Simulation summary

TaTi3Si4 in Pmmm, No. 47, neutral Ti monovacancy (VTi) (site 1 of 3), 32-site supercell
functional: GGA-PBEsol
average displacement of first-nearest-neighbor atoms away from the defect site: -0.069 Å
max. displacement of host atoms: 0.108 Å

rock-salt lead selenide(0 0 1) slab, d_slab = 9.2 Å
functional: PET-OMAD-S (machine-learned potential)
specific surface energy: 0.28 J/m2

Sc4InN5 in I4/m, No. 87
functional: DFT-LDA
harmonic mean of the directional hole effective masses: 0.427 m_0

PbF2 in R-3m, O substituting for F, under -3% of biaxial strain in the (111) plane, 1 in 16
functional: r²SCAN+rVV10
remark: doubtful: it includes the strain energy of another functional's geometry
ΔE_sub: 3.68 eV

Ni3SnPbS2 in R-3m, No. 166
functional: AM05
enthalpy of formation: -0.37 eV/atom

RhCo2, film, in (001) orientation,, parent-cubic {110} orientation, with a thickness of about 12 Å
functional: GGA-PBE
magnetization M: 1.38 μ_B/atom

AlN in F-43m
functional: GGA-PBE
volume per atom: 10.7 Å³/atom
measured: AlN (P63mc): volume 10.43 Å³/atom (diffraction)

HfTiN2 in Pmmn, No. 59, neutral Hf monovacancy (VHf), 32-site supercell
functional: DFT-LDA
D(E) averaged from about 0.4 eV below to about 0.4 eV above EF: 0.367 states/eV per atom

ZnO in F-43m, (110) surface, 9.7 Å film
functional: SevenNet-0+D3(BJ) (machine-learned potential)
specific surface energy: 1.18 J/m2

dhcp lanthanum(0001) slab in P6_3/mmc, No. 194, d_slab = 9.1 Å
functional: GGA-PBE
E_vac − EF: 3.08 eV
measured: La (P63/mmc): work function 3.5 eV (photoelectric measurement)

Ti4InC2Sb(11-20) slab in P-6m2, No. 187, d_slab = 6.4 Å
functional: GGA-PBE
E_vac − EF: 3.78 eV

Ag2CuSn(0 1 0) slab in Pm, No. 6, d_slab = 6.9 Å
functional: r²SCAN
computed band gap: 0.00 eV